At the PBEsol level, CdZn3O4 (Cm) ((001) biaxial strain, ε = +2.4%) shows a volume of 13.0 Å³ per atom.
According to GW (G₀W₀@PBE), WSSe (Pm) has a calculated smallest direct gap of 1.559 eV. Experimentally, WSSe (alloy, P63/mmc) has an optical gap of 1.77 eV (1 layer, micro-photoluminescence peak).
According to PBE+D3(BJ), MgAl2O4 spinel (Fd-3m) has a calculated band gap of 5.35 eV.
According to WC, SnGe (F-43m) has a volume of 28.6 Å³ per atom.